{"formula": "ordered Zn0.75Cd0.25Sb2", "sg": "P1, triclinic", "xc": "PET-OMat-S (machine-learned potential)", "bulk modulus B [GPa]": 35}
{"formula": "Fe6Al3VSi2", "sg": "Cmmm, orthorhombic", "xc": "MACE-MPA-0 (machine-learned potential)", "bulk modulus B [GPa]": 205}
{"formula": "Zr2AlB6", "sg": "R-3m, rhombohedral", "xc": "BEEF-vdW", "bulk modulus B [GPa]": 221}
{"formula": "Li2AlIrO4", "sg": "P2/m, monoclinic", "xc": "PET-OMat-S (machine-learned potential)", "bulk modulus B [GPa]": 124}
{"formula": "ordered Mg0.4Zn0.6", "sg": "R-3m, rhombohedral", "xc": "PET-OMat-S (machine-learned potential)", "bulk modulus B [GPa]": 48}
{"formula": "PdCuZn", "sg": "I4mm, tetragonal", "xc": "PET-OMAD-S (machine-learned potential)", "bulk modulus B [GPa]": 152}
{"formula": "GeSiS4", "sg": "I-4", "xc": "PBEsol", "bulk modulus B [GPa]": 24}
{"formula": "Y3Fe2Zn", "sg": "P4/mmm, tetragonal", "xc": "MACE-MPA-0 (machine-learned potential)", "remark": "doubtful: it relaxed to a cell whose proportions differ from the given one's by over 8%", "bulk modulus B [GPa]": 48}
{"formula": "YNi4Ge", "sg": "Cmmm, orthorhombic", "xc": "PET-OMat-S (machine-learned potential)", "bulk modulus B [GPa]": 143}
{"formula": "HRhSe2", "sg": "Pmn2_1, orthorhombic", "xc": "HSE06+D3(BJ)", "bulk modulus B [GPa]": 46}
{"formula": "Ta3MoSi2C2", "sg": "P3m1, trigonal", "xc": "PBEsol", "bulk modulus B [GPa]": 241}
{"formula": "TaPt6Si4", "sg": "P-6m2, hexagonal", "xc": "PBEsol", "bulk modulus B [GPa]": 223}
{"formula": "Cd4ZnS3Se2", "sg": "Imm2", "xc": "Stillinger-Weber (force field)", "bulk modulus B [GPa]": 62}
{"formula": "RbInO2", "sg": "R-3m", "xc": "BEEF-vdW", "bulk modulus B [GPa]": 80}
{"formula": "Zr3Ir2PdAl3", "sg": "P-62m, hexagonal", "xc": "PBEsol", "bulk modulus B [GPa]": 167}
{"formula": "NaSr2InBr6", "sg": "R3, rhombohedral", "xc": "PBEsol", "bulk modulus B [GPa]": 20}
{"formula": "Cu2CdSiS2TeSe", "sg": "P1, triclinic", "xc": "MACE-MPA-0 (machine-learned potential)", "bulk modulus B [GPa]": 57}
{"formula": "Cu2CdSnSe3Te", "sg": "Cm, monoclinic", "xc": "PET-OMAD-S+D3(BJ) (machine-learned potential)", "bulk modulus B [GPa]": 63}
{"formula": "MgYAlSn2", "sg": "P3m1, trigonal", "xc": "PET-OMat-S (machine-learned potential)", "bulk modulus B [GPa]": 50}
{"formula": "HgPb2I4", "sg": "C2/m, monoclinic", "xc": "PET-OMAD-S (machine-learned potential)", "bulk modulus B [GPa]": 6}
{"formula": "MnCuAl", "sg": "P4/nmm, tetragonal", "xc": "PBEsol", "bulk modulus B [GPa]": 178}
{"formula": "BaSr4N2Se2", "sg": "C2/m, monoclinic", "xc": "PBEsol", "bulk modulus B [GPa]": 46}
{"formula": "WMoSiN", "sg": "Pmm2, orthorhombic", "xc": "PBEsol", "bulk modulus B [GPa]": 269}
{"formula": "monoclinic Ga2S3", "expt.": "bulk modulus = 47 GPa (powder, high-pressure X-ray diffraction)", "xc": "PBEsol", "bulk modulus B [GPa]": 36}
{"formula": "VWIrAu", "sg": "Pmmm, orthorhombic", "xc": "HSE06", "bulk modulus B [GPa]": 291}
{"formula": "InGeAlTe3", "sg": "P3m1, trigonal", "xc": "SevenNet-0 (machine-learned potential)", "bulk modulus B [GPa]": 32}
{"formula": "CaAuPtGe2", "sg": "I-4m2, tetragonal", "xc": "PET-OMAD-S (machine-learned potential)", "bulk modulus B [GPa]": 96}
{"formula": "Cs2Y2S3Te", "sg": "P3m1", "xc": "PBEsol", "bulk modulus B [GPa]": 41}
{"formula": "BaCaAu2P2", "sg": "P-3m1, trigonal", "xc": "PBEsol", "bulk modulus B [GPa]": 72}
{"formula": "Sn2BiSbSe5", "sg": "R3m, rhombohedral", "xc": "rVV10", "bulk modulus B [GPa]": 34}
{"formula": "MgNb2Rh3", "sg": "P4/mmm, tetragonal", "xc": "PET-OMat-S (machine-learned potential)", "bulk modulus B [GPa]": 158}
{"formula": "YSc3S4", "sg": "Pm-3m, cubic", "xc": "PBEsol", "bulk modulus B [GPa]": 107}